Calculated properties

PBE gives monoclinic Mg2ZnO3 [C2/m, #12] a harmonic average of the effective mass of holes over crystal directions of 1.944 m_e. PET-OMat-S (machine-learned potential) predicts that tetragonal CoCuAl2 [P4/mmm, #123] has an atomic volume of 12.4 Å³ per atom. MACE-MPA-0 (machine-learned potential) predicts that hexagonal germanium monosulfide [P63/mmc, #194] (remark: doubtful: it includes the strain energy of another functional's geometry) has a total energy with respect to the NaCl-type structure of 53.21 meV/atom. PBE+U predicts that orthorhombic RbMn3F10 [Pmma, #51] has an atomic volume of 14.1 Å³ per atom. RPBE gives Cs2TlNiF6 [Fm-3m] (at 15 GPa) an electronic density of states near the Fermi level (within about 0.2 eV) of 0.195 states/eV per atom, a near-EF spin polarization of -62.44 % and a maximum local spin moment of 1.353 μ_B. MACE-MPA-0 (machine-learned potential) gives rhombohedral NiAgCu4 [R-3m, #166] a lowest Γ-point phonon frequency excluding acoustic modes (imaginary reported as negative) of 90.97 cm-1. r²SCAN predicts that orthorhombic Sr2ScNbO6 [Amm2, #38] has a calculated E_gap of 1.94 eV. PBEsol gives tetragonal ZrTa2 [I4/mmm, #139] (+3% strain along [001], no Poisson relaxation) a calculated E_gap of 0.00 eV. PET-OMAD-S (machine-learned potential) predicts that monoclinic Sc2Sb2SeTe5 [Cm, #8] (remark: without LO-TO splitting) has an ω_max(Γ) of 236 cm-1. PET-OMat-S (machine-learned potential) gives tetragonal Mn2Cu3Ni3 [P4mm, #99] an incompressibility of 146 GPa. PBE+D3(BJ) gives Bi4O4Cl3Br [Amm2] (+3% biaxial strain in the (001) plane, other dimensions held) an average nearest-neighbor distance ⟨dNN⟩ of 2.623 Å, a shortest bond length from Cl to its first coordination sphere of 3.108 Å and a longest Cl bond length in the first coordination shell of 4.034 Å. PBE predicts that Cd3Se2Te [Immm] has a formation energy per atom of -0.40 eV/atom. PBE predicts that Li2AgSn2 [I41/amd] has an atomic volume of 21.9 Å³ per atom. PBEsol predicts that SrZrC4 [C2/m] has a lowest Γ-point phonon frequency excluding acoustic modes (imaginary reported as negative) of 105.3 cm-1. PBE predicts that cubic Cd3Ti [Fm-3m, #225] (at a pressure of 8 GPa) has a crystallographic density Dx of 8.732 g/cm3, an average nearest-neighbor distance ⟨dNN⟩ of 2.876 Å and an average nearest-neighbor distance at the 12-coordinate Ti site of 3.024 Å. WC predicts that a 2D form of WSeTe has an ionization potential (IP) of 4.74 eV. PBE gives monoclinic TiMoSi2 [P21/m, #11] an electronic density of states near the Fermi level (within about 0.2 eV) of 0.538 states/eV per atom. When unstrained SiC (beta, F-43m) is measured, the band gap is 2.4 eV. GFN1-xTB (tight binding) predicts that 3C-SiC [F-43m] (+2.4% shear strain between [001] and [110]) has a calculated E_gap of 1.85 eV. Stillinger-Weber (force field) predicts that cubic ordered Cd0.75Zn0.25S [P-43m, #215] has a polycrystalline P-wave velocity of 4.978 km/s, a vt (polycrystal) of 2.870 km/s and a ΘD (elastic) of 331.0 K. PBEsol predicts that rhombohedral In2Ga2AlP5 [R3m, #160] has a harmonic average of the effective mass of holes over crystal directions of 0.214 m_e. LDA gives rhombohedral NbZrC2 [R-3m, #166] an electronic density of states near the Fermi level (within about 0.2 eV) of 0.322 states/eV per atom and a Fermi velocity averaged over the Fermi surface of 6.221 10⁵ m/s. HSE06@PBE predicts that orthorhombic Mg3PbF8 [Cmmm, #65] has a calculated E_gap of 5.02 eV. r²SCAN predicts that SnSi4Ge5 [Cm] (-3% uniaxial strain along [001]) has an E_strain of 10.81 meV/atom and a uniaxial tensile stress (negative in compression) of -4.993 GPa. GFN1-xTB (tight binding) gives wurtzite SiGe [P63mc] an incompressibility of 76 GPa. Experimentally, In0.5Ga0.5N (alloy, wurtzite, P63mc) has a band gap of 1.75 eV (film, 295 K, optical absorption). PBE0@PBE gives orthorhombic ordered In0.5Ga0.5N [Pmn21, #31] (biaxially strained by +2% in the (001) plane) a calculated direct band gap of 1.848 eV. PBEsol predicts that triclinic Hf2SnSiO8 [P-1, #2] (under biaxial strain of +1% in the (010) plane, other dimensions fixed) has a mean biaxial stress (tension positive) of 4.861 GPa. PET-MAD-S 1.6 (machine-learned potential) gives orthorhombic SrHgAsBr [Pmm2, #25] an incompressibility of 20 GPa. r²SCAN predicts that orthorhombic GeSi2O6 [C222, #21] (at a pressure of 9 GPa) has an electron effective mass m* of 0.55 m_e. PBEsol gives trigonal Ba2HfTiSe6 [P-3m1, #164] (uniaxial [0001] strain of +3%) an average lateral strain of -0.388 %. LDA gives monoclinic Hf3CN2 [C2/m, #12] (C2/m atomic arrangement with 50% mixed pairs) a formation energy per atom of -2.02 eV/atom. As measured, FeI2 (P-3m1) has a formation enthalpy of -113 kJ/mol (298 K). LDA predicts that trigonal iron(II) iodide [P-3m1, #164] (remark: doubtful: it includes the strain energy of another functional's geometry) has a formation energy per atom of -0.32 eV/atom. optB86b-vdW predicts that monoclinic ordered Zr0.5Ti0.5C [P2/m, #10] has a formation energy per atom of -0.12 eV/atom.